HSE predicts that Sn$_{2}$TiSiO$_{6}$ [R3] has a theoretical direct band gap of 2.503 eV and a directional harmonic mean hole mass ⟨1/m$_{h}$*⟩⁻¹ of 0.418 mₑ.
HSE predicts that 3R-silver gallium oxide (under biaxial strain of -3% in the (0001) plane, other dimensions fixed) has a theoretical direct band gap of 3.532 eV. When unstrained AgGaO2 (Pna21) is measured, the band gap is 2.19 eV (powder).
rev-vdW-DF2 predicts that BAl2P3 [Immm] has a volume per atom of 14.1 Å^3/atom.
HSE predicts that Mg$_{2}$ScGe [P4/mmm] has a second-order elastic constant C$_{13}$ of 27.95 GPa, a second-order elastic constant C$_{33}$ of 115.2 GPa, a second-order elastic constant C$_{44}$ of 58.53 GPa, a Poisson's ratio from the Hill-averaged bulk and shear moduli of 0.182, a longitudinal sound speed in the polycrystalline material of 6.135 km/s and a polycrystalline transverse sound velocity of 3.826 km/s.
PET-MAD-S 1.6 (machine-learned potential) predicts that antifluorite potassium telluride (+3% axial strain in the [001] direction) has an elastic strain energy of 2.525 meV atom⁻¹ and a stress along the uniaxial loading direction (positive for tension) of 0.615 GPa.
M08-SO predicts that HfSnO$_{4}$ [I-4m2] (+0.8% (110) biaxial strain) has a theoretical direct band gap of 8.095 eV.
GGA-PBEsol gives CaHfPt$_{2}$ [P4/mmm] a volume per atom of 19.6 Å^3/atom.
r²SCAN gives PbMg3TeSSe2 [Cm] a volume per atom of 29.1 Å^3/atom.
HSE predicts that MgYZn$_{4}$ [P6/mmm] has a bulk modulus B of 63 GPa.
r²SCAN predicts that YNiZn4 [P-6m2] has a volume per atom of 15.8 Å^3/atom.
HSE gives RhCu$_{2}$Al$_{4}$ [I4/mmm] (remark: doubtful: it includes the strain energy of another functional's geometry) an E$_{form}$ of -0.48 eV per atom.
revTPSS gives Ti$_{2}$Rh [I4/mmm] (-1% axial strain in the [001] direction) a volume per atom of 14.9 Å^3/atom.
PET-OMat-S (machine-learned potential) predicts that MgHf2Au3 [P4/mmm] has a volume per atom of 19.1 Å^3/atom.
GGA-PBEsol gives monoclinic HfO2 [P21/c] (+3% shear strain between [100] and [010]) an elastic strain energy of 4.507 meV atom⁻¹ and a σ$_{shear}$ of 4.210 GPa.
PET-MAD-S 1.6 (machine-learned potential) gives Cu2SnTe3 [Imm2] (+0.8% biaxial strain in the (001) plane) (remark: without LO-TO splitting) a highest optical phonon frequency at Γ of 183 cm⁻¹.
LDA (VWN) predicts that RuCuTi$_{2}$ [Fm-3m] (at the lattice parameters of RuCuAl$_{2}$) has an average DOS within approximately ±0.2 eV of the Fermi level of 0.752 states/eV per atom and a mean Fermi velocity ⟨v$_{F}$⟩ of 3.506 10⁵ m/s.